DFT results

Q: What does DFT-LDA give for Ca₂SbTaO₆ [I4/m, No. 87]?
A: The calculated lowest direct bandgap is 1.589 eV.

Task: estimate the HSE06@PBE result for SnGe₅Si₁₀ [P1, No. 1].
Answer: calculated lowest direct bandgap 1.092 eV

Q: What does HSE06 hybrid DFT give for ScGeBi3S7 [P3m1]?
A: The calculated lowest direct bandgap is 1.420 eV.

Task: estimate the HSE06 hybrid DFT result for ThGeO4 [I41/amd].
Answer: calculated lowest direct bandgap 5.996 eV

Q: What does r2SCAN+rVV10 give for Zr₄O₇Te [Pmm2, No. 25] (-1.2% uniaxial strain along [010])?
A: The calculated lowest direct bandgap is 0.388 eV.

Q: What does GW (G₀W₀@PBE) give for TiSnS₄ [P3̄m1, No. 164] (+0.8% biaxial strain in the (0001) plane)?
A: The calculated lowest direct bandgap is 1.504 eV.

Q: What does PBEsol+D3 give for 2H-tin disulfide?
A: The calculated lowest direct bandgap is 1.677 eV.
Experiment gives it a smallest direct gap of 2.88 eV (optical measurement).

Q: What does HSE06@PBE give for MgZnO₂ [Pmn2₁, No. 31] (-1% biaxial strain in the (001) plane)?
A: The calculated lowest direct bandgap is 3.652 eV.
Measurements on MgZnO2 (alloy, P63mc) find a band gap of 4.5 eV (film).

Q: What does GGA-PBE give for Sn₂GeSiO₈ [Pmmm, No. 47]?
A: The calculated lowest direct bandgap is 0.936 eV.

Task: estimate the GW (G₀W₀@PBEsol) result for anatase TiO2 [I41/amd].
Answer: calculated lowest direct bandgap 4.054 eV
When it is measured, the smallest direct gap is 3.5 eV (anatase).

Task: estimate the PBE0@PBE result for Sn₂GeSi₃N₈ [Pm, No. 6] (-3% biaxial strain in the (010) plane).
Answer: calculated lowest direct bandgap 4.226 eV

Task: estimate the PBE+D3(BJ) result for In2Ga2SSe3 [P3m1].
Answer: calculated lowest direct bandgap 0.602 eV

Q: What does HSE06@PBE give for HfZrN₂F₂ [P4̄m2, No. 115] (+3% uniaxial strain along [110])?
A: The calculated lowest direct bandgap is 4.999 eV.

Q: What does PBE0 give for ScGa2AlO6 [R3]?
A: The calculated lowest direct bandgap is 6.735 eV.

Task: estimate the GW (G₀W₀@PBEsol) result for NaNbS2 [P63/mmc] (+3% biaxial strain in the (10-10) plane).
Answer: calculated lowest direct bandgap 1.522 eV

Task: estimate the GW (G₀W₀@PBE) result for K₂NaCl₃ [P3̄m1, No. 164] (+2.4% biaxial strain in the (0001) plane).
Answer: calculated lowest direct bandgap 7.721 eV